Simulation summary

crystal & symmetry & case & theory & result & expt. \\
\hline
A15 W & - & uniaxial strain ε = -1% along [111] & GFN1-xTB (tight binding) & volume 17.7 Å³/atom & unstrained W (Pm-3n): volume = 16.42 Å³/atom (diffraction) \\
GaAl4N5 & I-4 & - & HSE06 hybrid DFT & computed band gap 4.60 eV & - \\
Au7Al3 & C2/m & - & DFT (PBEsol) & energy of formation -0.29 eV/atom & - \\
tetragonal AgAuSc & P4/mmm, #123 & - & HSE12s & density of states within about 0.2 eV of the Fermi level 0.299 states/eV per atom & - \\